Comparing methods with experiment: volume

FeN (F-43m): calculated: r2SCAN+rVV10 10.85 Å³/atom; r²SCAN 10.95 Å³/atom; HSE06 11.34 Å³/atom | lab: 9.99 Å³/atom (diffraction)
wadeite-type K2Si4O9: calculated: GGA-PBEsol 12.08 Å³/atom; r2SCAN+D3 11.89 Å³/atom; r2SCAN+D4 11.94 Å³/atom; r²SCAN 12.04 Å³/atom; GGA-PBE 12.49 Å³/atom; HSE06 12.13 Å³/atom; LDA 11.63 Å³/atom; PBE0 12.12 Å³/atom | lab: 12.00 Å³/atom (diffraction)
CsUF6 (R-3): calculated: LDA+U 17.15 Å³/atom; revM06 18.11 Å³/atom; GGA-PBEsol 19.37 Å³/atom; r²SCAN 19.24 Å³/atom; PBEsol+U 19.55 Å³/atom; HISS 20.84 Å³/atom; HSE06 20.73 Å³/atom; SevenNet-0 (machine-learned potential) 20.92 Å³/atom | lab: 19.58 Å³/atom (diffraction)
C40 TaGe2: calculated: optB88-vdW 16.71 Å³/atom; GGA-PBE 16.4 Å³/atom; LDA 15.53 Å³/atom; HSE12s 15.9 Å³/atom; r²SCAN 16.03 Å³/atom; PET-MAD-S 1.6 (machine-learned potential) 15.92 Å³/atom; HSE06 15.96 Å³/atom; GGA-PBEsol 15.81 Å³/atom | lab: 15.79 Å³/atom (diffraction)
ZrCl2 (R3m): calculated: GGA-PBE 25.29 Å³/atom | lab: 21.33 Å³/atom (diffraction)
Ir3Sn7 (Im-3m): calculated: GGA-PBEsol 20.65 Å³/atom; r2SCAN+rVV10 20.71 Å³/atom; GGA-PBE 21.52 Å³/atom; SevenNet-l3i5 (machine-learned potential) 21.57 Å³/atom; LDA 20.23 Å³/atom; r²SCAN 20.95 Å³/atom | lab: 20.45 Å³/atom (diffraction)
Ag2Mn3(P2O7)2 (P-1): calculated: r2SCAN+U 11.9 Å³/atom | lab: 12.12 Å³/atom (diffraction)
Na2Al2O(BO3)2 (P-31c): calculated: r2SCAN+rVV10 11.64 Å³/atom; HSE06 11.97 Å³/atom; r²SCAN 11.8 Å³/atom | lab: 11.78 Å³/atom (diffraction)
Eu3Ga2P4 (C2/c): calculated: PBE+U 24.62 Å³/atom; r²SCAN 23.54 Å³/atom | lab: 24.00 Å³/atom (90 K, diffraction)
NdCuSe2 (P21/c): calculated: GGA-PBE 22.75 Å³/atom; r²SCAN 22.48 Å³/atom | lab: 22.06 Å³/atom (diffraction)
NaGdO2 (I41/amd): calculated: PBEsol+U 14.1 Å³/atom; r²SCAN 14.16 Å³/atom; SevenNet-l3i5 (machine-learned potential) 14.55 Å³/atom; PET-OMat-S (machine-learned potential) 14.51 Å³/atom; GGA-PBE 14.54 Å³/atom; MACE-MPA-0 (machine-learned potential) 14.59 Å³/atom | lab: 14.28 Å³/atom (diffraction)
C2H4O2N2 (P21/c): calculated: rVV10 8.813 Å³/atom; MACE-MPA-0+D3(BJ) (machine-learned potential) 9.804 Å³/atom; CHGNet 0.3.0+D3(BJ) (machine-learned potential) 9.129 Å³/atom; r2SCAN+rVV10 8.55 Å³/atom; PET-OMAD-S+D3(BJ) (machine-learned potential) 8.422 Å³/atom; HSE06+D3 8.834 Å³/atom; r2SCAN+D3(BJ) 8.675 Å³/atom | lab: 8.97 Å³/atom (100 K, diffraction); 9.30 Å³/atom (diffraction)
Li2BaSi (Pmmn): calculated: HSE06 24.49 Å³/atom; MACE-MPA-0 (machine-learned potential) 24.91 Å³/atom; r²SCAN 24.75 Å³/atom; r2SCAN+rVV10 24.45 Å³/atom; PET-MAD-S 1.6 (machine-learned potential) 24.5 Å³/atom; GGA-PBE 24.79 Å³/atom | lab: 25.00 Å³/atom (diffraction)
Rb3Nb2S11 (P21/c): calculated: HSEsol 27.29 Å³/atom; r2SCAN+rVV10 27.04 Å³/atom | lab: 27.43 Å³/atom (diffraction)
M'-ErTaO4: calculated: PET-OMat-S (machine-learned potential) 12.37 Å³/atom; GGA-PBEsol 12.03 Å³/atom; r²SCAN 11.97 Å³/atom | lab: 12.17 Å³/atom (diffraction)
K3Tb(PO4)2 (P21/m): calculated: r²SCAN 13.87 Å³/atom | lab: 14.01 Å³/atom (293 K, diffraction)